{"formula": "Hf3CN2", "sg": "Immm", "case": "on the lattice of Ti3CN2", "xc": "DFT (PBEsol)", "average DOS within approximately ±0.2 eV of the Fermi level [states/eV per atom]": 0.215}
{"formula": "SnZnPSb", "sg": "#24", "xc": "r2SCAN meta-GGA", "ΔE_f [eV per atom]": -0.13}
{"formula": "Ti3SrBa2O9", "sg": "#6", "case": "+2.4% biaxial strain in the (001) plane", "xc": "DFT (PBEsol)", "effective mass of electrons [m_e]": 0.62}
{"formula": "NbSe2", "sg": "P63/mmc", "case": "at 1 GPa", "xc": "optB88-vdW", "average DOS within approximately ±0.2 eV of the Fermi level [states/eV per atom]": 0.866}
{"formula": "KNbH3", "sg": "Pm-3m", "case": "+1% biaxial strain in the (111) plane", "xc": "DFT (PBE)", "volume [Å^3/atom]": 12.8}
{"formula": "Al5Nb3", "sg": "#47", "case": "+1.5% biaxial strain in the (001) plane", "xc": "DFT (PBEsol)", "remark": "doubtful", "energy relative to the unstrained structure [meV atom⁻¹]": 4.475}
{"formula": "FeNi", "sg": "#166", "case": "+1.6% biaxial strain in the (0001) plane, other dimensions held", "lab value": "unstrained Fe0.5Ni0.5 (alloy, Fm-3m): saturation moment per atom = 1.69 μB (experimental value quoted from Swartzendruber et al.)", "xc": "DFT (PBE)", "total magnetic moment per atom [μB per atom]": 1.65}
{"formula": "AlBiO3", "sg": "#160", "case": "+1.5% uniaxial strain along [11-20], other dimensions held", "xc": "DFT (PBEsol)", "calculated E_gap [eV]": 2.37}
{"formula": "ordered In0.5Ga1.5O3", "sg": "#8", "case": "+2.25% uniaxial strain along [010], other dimensions held", "lab value": "In0.5Ga1.5O3 (alloy): band gap = 4.55 eV (PLD film)", "xc": "PBE+D3(BJ)", "calculated E_gap [eV]": 1.40}
{"formula": "cubic lanthanum aluminium oxide", "sg": "#221", "case": "+2.4% biaxial strain in the (001) plane", "lab value": "unstrained LaAlO3 (R-3c): band gap = 5.6 eV (single crystal, optical measurement)", "xc": "r2SCAN+rVV10", "calculated minimum direct energy gap [eV]": 3.760}
{"formula": "tetrabromogermane (GeBr4)", "sg": "#215", "case": "+4.5% biaxial strain in the (001) plane", "xc": "DFT-LDA", "calculated minimum direct energy gap [eV]": 2.341}
{"formula": "SnInAg6", "sg": "#123", "case": "+3% biaxial strain in the (001) plane", "xc": "PET-OMat-S (machine-learned potential)", "energy relative to the unstrained structure [meV atom⁻¹]": 2.511, "mean in-plane stress (negative in compression) [GPa]": 0.748}